How well do first-principles methods describe C3H5NO (P21/c)?

Volume: measured: 9.04 Å³/atom (diffraction); 8.56 Å³/atom (290 K, diffraction) | calculated: r2SCAN+rVV10 9.28 Å³/atom